Q: What does LAK give for neutral Zr$_{\mathrm{Sb}}$ (next to 3 Ti and 3 Zr) in trigonal ordered Zr$_{0.25}$Ti$_{0.75}$Sb$_{0.5}$P$_{0.5}$ (space group P3m1) (simulation box of 32 atoms)?
A: The density of states within about 0.4 eV of the Fermi energy is 0.547 states/eV per atom.

Q: What does HSE06+D3(BJ) give for neutral S$_{\mathrm{Mo}}$ (next to 5 S and 1 Se) in monoclinic ordered MoS$_{1.2}$Se$_{0.8}$ (space group Cm) (30-atom cell, μ$_{i}$ = μ$_{i}$(pure element)) (remark: doubtful: it includes the strain energy of another functional's geometry)?
A: The formation enthalpy is 6.27 eV.

Task: estimate the r²SCAN result for neutral Cu$_{\mathrm{i}}$ in orthorhombic ordered Sn$_{0.375}$Ge$_{0.25}$Si$_{0.375}$ (space group Pmm2) (32-atom cell, μ$_{i}$ = μ$_{i}$(pure element)).
Answer: formation enthalpy 1.54 eV

Task: estimate the GGA-PBEsol result for a monoclinic Rh$_{3}$Ni$_{2}$CuAl$_{6}$(001) slab (space group C2/m) (slab thickness = 18.7 Å).
Answer: work function φ 4.84 eV

Task: estimate the r²SCAN result for the (100) surface of YInGaN3 (space group P21) (10.6 Å film).
Answer: E$_{vac}$ − E$_{CBM}$ 4.27 eV

Q: What does r2SCAN+SOC give for an orthorhombic Nb$_{6}$Mo$_{5}$Cu(001) slab (space group Immm) (slab thickness = 20.2 Å)?
A: The calculated electronic band gap is 0.00 eV.

Task: estimate the SG4 result for CaSbF6 (space group R-3) (remark: doubtful: it includes the strain energy of another functional's geometry).
Answer: heat of formation -2.79 eV atom⁻¹

Q: What does r2SCAN+rVV10 give for Pb$_{\mathrm{Li}}$ (site 2 of 5) in triclinic Li$_{4}$TeO$_{5}$ (space group P$\bar{1}$) (sublattice concentration 1/16)?
A: The substitutional energy is 5.66 eV.

Task: estimate the PBEsol+SOC result for Fe$_{\mathrm{Ni}}$ (16-fold site) in cubic TaNi$_{5}$ (space group F$\bar{4}$3m) (sublattice concentration 1/20).
Answer: density of states within about 0.4 eV of the Fermi energy 0.947 states/eV per atom, total spin moment per cell 3.593 μB, maximum local spin moment 2.575 μB and highest atom-resolved orbital moment m$_{L}$ in absolute value 0.095 μB

Q: What does GGA-PBEsol give for Sn$_{\mathrm{Al}}$ (2-fold site) in hexagonal BaNi$_{2}$Al$_{9}$ (space group P6/mmm) (sublattice concentration 1/18)?
A: The substitutional energy is 1.07 eV.

Task: estimate the GGA-PBEsol result for a trigonal Fe$_{2}$Co(10$\bar{1}$0) slab (space group P$\bar{3}$m1) (slab thickness = 13.7 Å).
Answer: work function φ 4.45 eV

Task: estimate the PET-MAD-S 1.6 (machine-learned potential) result for BaMg3 (space group P63/mmc).
Answer: heat of formation -0.02 eV atom⁻¹

Q: What does GGA-PBEsol give for a tetragonal PtPd$_{3}$Ni$_{4}$(100) slab (space group I4/mmm) (slab thickness = 5.7 Å)?
A: The γ$_{surf}$ is 2.20 J m-2.

Task: estimate the OFR2 result for hexagonal ScNi$_{6}$Si$_{6}$ (space group P6/mmm).
Answer: density of states within about 0.4 eV of the Fermi energy 0.490 states/eV per atom

Task: estimate the r²SCAN result for the (110) surface of Ti3GaO (space group Cmcm) (5.9 Å film).
Answer: work function φ 3.57 eV

Task: estimate the GGA-PBEsol result for tetragonal EuRhAl$_{4}$Si$_{2}$ (space group P4/mmm).
Answer: a 4.144 Å, unit-cell parameter c 8.186 Å, ρ 4.948 g/cc, average nearest-neighbor distance 2.532 Å and mean Si–neighbor distance (5 nearest neighbors) 2.532 Å
In experiments on it, a = 4.176, c = 8.289 Å (single crystal, 295 K, single-crystal X-ray diffraction).